Simulation summary

| Formula | Space group | System | Method | Remark | Result | observed |
|---|---|---|---|---|---|---|
| orthorhombic Al4PAs3 | Amm2, No. 38 | biaxially strained by -0.8% in the (001) plane | GFN1-xTB (tight binding) | - | volume per atom 21.4 Å³/atom | - |
| tetragonal CsScHf2O6 | P4/mmm, No. 123 | - | DFT (PBE) | without LO-TO splitting | highest optical phonon frequency at Γ 838 cm^-1 | - |
| rhombohedral PbSrF4 | R-3m, No. 166 | - | HSE06@PBE | - | calculated bandgap energy 5.85 eV | - |
| ilmenite-type ZnSiO3 | R-3 | - | DFT (PBEsol) | doubtful: it includes the strain energy of another functional's geometry | E_f -2.21 eV atom⁻¹ | ZnSiO3 (phase not stated): formation enthalpy -1260 kJ/mol (298 K) |
| AuBiSe2 | P3m1 | - | PBE+D3 | - | DOS near EF (about ±0.2 eV) 0.252 states/eV per atom; average electron speed at the Fermi level 4.095 10⁵ m/s | - |
| trigonal In2PSb | P3m1, No. 156 | - | PET-OMAD-S (machine-learned potential) | - | volume per atom 29.8 Å³/atom | - |
| orthorhombic KAlTi2O6 | Pmm2, No. 25 | - | DFT (PBEsol) | doubtful | CBM effective mass 2.85 m0 | - |
| monoclinic AlNbO4 | - | under uniaxial strain of +1% in the [001] direction | DFT (PBEsol) | - | calculated minimum direct band gap 3.810 eV | - |
| trigonal HfZrS3Se | P3m1, No. 156 | biaxially strained by +2.4% in the (0001) plane | GW (G₀W₀@PBE) | - | calculated bandgap energy 1.40 eV | - |
| orthorhombic ScBO3 | Pmmn, No. 59 | - | MACE-MPA-0 (machine-learned potential) | - | B0 129 GPa | ScBO3 (R-3c): bulk modulus 166 GPa (synchrotron powder XRD in a diamond anvil cell at room temperature) |
| cubic SnO2 | Fd-3m, No. 227 | - | PBE+D3 | - | volume per atom 15.7 Å³/atom | SnO2 (P42/mnm): volume 11.92 Å³/atom (diffraction) |
| tetragonal Ni3Cu2Al5 | P4/mmm, No. 123 | - | PET-OMat-S (machine-learned potential) | - | volume per atom 12.5 Å³/atom | - |
| rhombohedral Ag2SeTe | R-3m, No. 166 | - | PBE+D3 | - | DOS near EF (about ±0.2 eV) 0.495 states/eV per atom; average electron speed at the Fermi level 7.683 10⁵ m/s | - |
| tetragonal InAlP2 | P-4m2, No. 115 | biaxially strained by +0.8% in the (001) plane | DFT (r2SCAN) | - | E_strained − E_unstrained 1.037 meV per atom; ⟨σ∥⟩ (tension positive) 0.895 GPa | - |
| monoclinic GeSi2C2Sn | Cm, No. 8 | - | DFT (LDA) | - | volume per atom 14.6 Å³/atom | - |
| HfSeTe | - | sheet | hybrid DFT (HSE06) | doubtful | IP 5.80 eV | - |
| K3As | P63/mmc | on the lattice of K3P | DFT (LDA) | doubtful: the gap is so narrow that the bands may be crossed or inverted | calculated bandgap energy 0.13 eV | - |
| rhombohedral BiRuO3 | R3m, No. 160 | at the lattice parameters of BiAlO3 | r2SCAN+rVV10 | doubtful | maximum atom-resolved spin moment 0.788 μB | - |
| orthorhombic SnGeN2 | Ima2, No. 46 | biaxially strained by -3% in the (010) plane | DFT (PBE) | - | volume per atom 13.8 Å³/atom | - |
| HfZrNbSe6 | - | sheet, strained +1.5% along both in-plane axes | revPBE | doubtful | DOS near EF (about ±0.2 eV) 0.551 states/eV per atom | - |
| rhombohedral PbSnPBi | R3m, No. 160 | - | DFT (LDA) | - | DOS near EF (about ±0.2 eV) 0.363 states/eV per atom; average electron speed at the Fermi level 6.986 10⁵ m/s | - |
| fcc Nb | - | - | DFT (PBEsol) | - | DOS near EF (about ±0.2 eV) 1.505 states/eV per atom; average electron speed at the Fermi level 5.094 10⁵ m/s | - |
| cubic Si | Ia-3, No. 206 | - | DFT (PBEsol) | - | arithmetic mean of the Voigt and Reuss shear moduli 60.53 GPa; Young's modulus E in the Hill approximation 148.4 GPa; total energy with respect to the Cmcm structure 26.13 meV per atom; Poisson's ratio (Voigt–Reuss–Hill average) 0.226; estimated Vickers hardness (empirical correlation) 9.141 GPa; longitudinal wave velocity of the polycrystalline aggregate 8.123 km s⁻¹ | Si (Fd-3m): shear modulus 66.2 GPa, Poisson's ratio 0.28 (298 K), longitudinal speed of sound 9.2 km/s; Si (diamond, Fd-3m): Young's modulus 160 GPa, Knoop hardness 1150 kgf/mm² (300 K) |
| orthorhombic La2PdCoSi4 | Amm2, No. 38 | - | DFT (PBEsol) | - | volume per atom 18.4 Å³/atom | - |
| body-centered cubic Ni | - | - | WC | - | DOS near EF (about ±0.2 eV) 1.805 states/eV per atom; average electron speed at the Fermi level 2.962 10⁵ m/s | - |
| Cd4ZnSeS4 | Cm | +2.4% uniaxial strain along [010] | SevenNet-l3i5 (machine-learned potential) | - | E_strained − E_unstrained 2.067 meV per atom; uniaxial tensile stress (negative in compression) 1.087 GPa | - |
| WMoTe4 | P-6m2 | - | GW (G₀W₀@PBE) | - | calculated bandgap energy 1.06 eV | - |
| tetragonal CoGa3 | P42/mnm, No. 136 | under uniaxial strain of -1.5% in the [001] direction | DFT (PBEsol) | - | average strain perpendicular to the loading direction 0.404 % | - |
| SnSi2 | I-4m2 | - | PET-MAD-S 1.6 (machine-learned potential) | - | lowest q = 0 optical phonon frequency ν_opt (minus sign if imaginary) 72.32 cm^-1 | - |
| cubic SrSe | Fm-3m, No. 225 | at the lattice parameters of CaSe | DFT (PBEsol) | without LO-TO splitting | highest optical phonon frequency at Γ 185 cm^-1 | - |
| rock-salt SrO | - | under uniaxial strain of +2% in the [001] direction | DFT (PBEsol) | - | lowest q = 0 optical phonon frequency ν_opt (minus sign if imaginary) 155.6 cm^-1; mean high-frequency relative permittivity 3.880 | unstrained SrO (NaCl type, Fm-3m): electronic permittivity 3.31 |
| orthorhombic LiLaTi2O6 | Pmm2, No. 25 | - | DFT (LDA) | doubtful | reciprocal of the direction-averaged inverse hole effective mass 1.523 m0 | - |